DFT results

1. Sc2ON in I41/amd: r²SCAN formation energy -2.76 eV per atom
2. PdPtAl4 in P4/mmm: r²SCAN spectral width of the transparent region above the lowest plasmon frequency 0.00 eV, hyperbolic window width ΔE 0.00 eV, metric chroma (C*) 24, CIE 1976 lightness (L*) 94, a* (redness/greenness) -6, b* (yellowness/blueness) 23
3. intermetallic La6PbBi in Fm-3m: r²SCAN volumetric mass density 7.92 g/cc, energy above the lowest-energy combination of other phases 45 meV atom⁻¹, N(EF) 1.31 per eV per atom
4. NbFeP in Pnma: GGA-PBEsol average volume per atom 12.4 Å3/atom
5. titanium tungsten boride (Ti2WB4) in Imm2: r²SCAN volumetric mass density 8.06 g/cc, energy above the lowest-energy combination of other phases 23 meV atom⁻¹, cohesive energy of the solid 6.95 eV per atom, N(EF) 0.11 per eV per atom
6. Li2CrO3 in Immm: r²SCAN+U average volume per atom 8.1 Å3/atom
7. NH4Br in P-43m: r²SCAN minimum direct band gap in r2SCAN (starting point of the model) 4.93 eV
8. B1 F4 In1 in F-43m: r²SCAN+rVV10 average volume per atom 17.3 Å3/atom; vs expt.: B1 F4 In1 (Pnma): volume = 16.09 Å³/atom (diffraction)
9. hafnium iridium bismuth arsenide (Hf2Ir2BiAs) in P-4m2: HSE theoretical electronic band gap 0.12 eV
10. yttrium aluminum actinium oxide (YAlAc2O6) in Fm-3m: HSE theoretical electronic band gap 4.89 eV
11. O21 P6 Si1 Th2 in P21/m: PBE0 theoretical smallest valence-to-conduction band separation at the same k-point 7.96 eV, volumetric mass density 3.61 g/cc
12. ordered In0.5Ga0.5S in Cm: derived from perturbation theory for the dielectric response (r²SCAN) in-plane optical anisotropy Δn 0.326
13. manganese rhodium phosphide (MnRh3P) in P4/nmm: r²SCAN, from the Fermi surface directionally averaged Drude plasma energy 3.60 eV
14. aluminum tin oxide (Al2SnO4) in Ama2: r²SCAN+rVV10 formation energy -2.72 eV per atom
15. CaI2·H2O in Imm2: r²SCAN+rVV10 average volume per atom 21.5 Å3/atom
16. n = 2 Ruddlesden–Popper Sr3Ti2O7: r²SCAN formation energy -3.40 eV per atom
17. BaWO4 in I41/amd: HSE theoretical smallest valence-to-conduction band separation at the same k-point 6.12 eV
18. MgZnAl in Amm2: r²SCAN, for the best-conducting or the mean polarisation energy of the lowest-lying plasmon mode for the most conducting or the mean polarization 13.39 eV
19. K2ZnO2 in Ibam: G0W0 from r²SCAN min. Eg^dir (G0W0, r2SCAN start) 4.50 eV, G₀W₀/r²SCAN gap difference Eg(direct) − Eg(fundamental) 0.00 eV
20. calcium manganese zinc phosphide (CaMnZnP2) in P21/m: HSE theoretical smallest valence-to-conduction band separation at the same k-point 1.42 eV
21. P2 Te1 Zr3 in P63/mmc, wavelength: 633, thickness: 10: PBEsol, from the optical spectrum intraband plasma energy ħω_p 3.28 eV
22. lithium manganese zirconium chloride (Li4MnZr2Cl12) in Cmmm: r²SCAN+rVV10 (remark: the magnetic order is undecided) magnetic moment 0.26 Bohr magnetons per atom
23. intermetallic ZrTcGa in Imma: isotropic Eliashberg theory in PBEsol superconducting Tc within the isotropic approximation to Eliashberg theory 0.7 K
24. Br2 Cl1 Lu2 in C2/m: a calculation of effective masses (r²SCAN on HSE06+D3's structure, without spin-orbit coupling) (remark: or more) maximum eigenvalue of the hole effective-mass tensor 50 m_0
25. ZnTe in Pm-3m: r²SCAN+rVV10 magnetic moment 0.00 Bohr magnetons per atom
26. PtSnS in Pca21, temperature: 300: Boltzmann equation in PET-MAD, on a structure that the potential relaxed and DFT didn't relative coherence contribution to the lattice thermal conductivity at room temperature (BTE, machine-learned potential) 0.0 %, four-phonon scattering fraction for heat-carrying phonons at room temperature (BTE, MLIP) 5 %, phonon mean free path at 50% cumulative lattice thermal conductivity at room temperature (BTE, machine-learning potential) 120.7 nm
27. calcium tin sulfide (CaSnS2) in P4/nmm: vdW-DF3-opt2 formation energy -1.39 eV per atom
28. lithium hafnium molybdenum nitride (Li10Hf2MoN8) in P21/m: r²SCAN (remark: or more) maximum eigenvalue of the hole effective-mass tensor 50 m_0
29. calcium tin sulfide (Ca2SnS4) in Cmmm: HSE theoretical electronic band gap 2.06 eV; vs expt.: Ca2SnS4 (orthorhombic): band gap = 2.32 eV
30. lithium thulium copper oxide (LiTmCu2O4) in P-1: r²SCAN (remark: 4f moments left out) largest atomic magnetic moment 0.65 μB, μ_0M_s 0.00 T, energy by which FM order is favored over the best competing order -7 meV per magnetic atom
31. 3R-LaCuO2: r²SCAN magnetic moment 0.00 Bohr magnetons per atom
32. copper beryllium phosphide (CuBeP) in F-43m: HSE theoretical electronic band gap 1.39 eV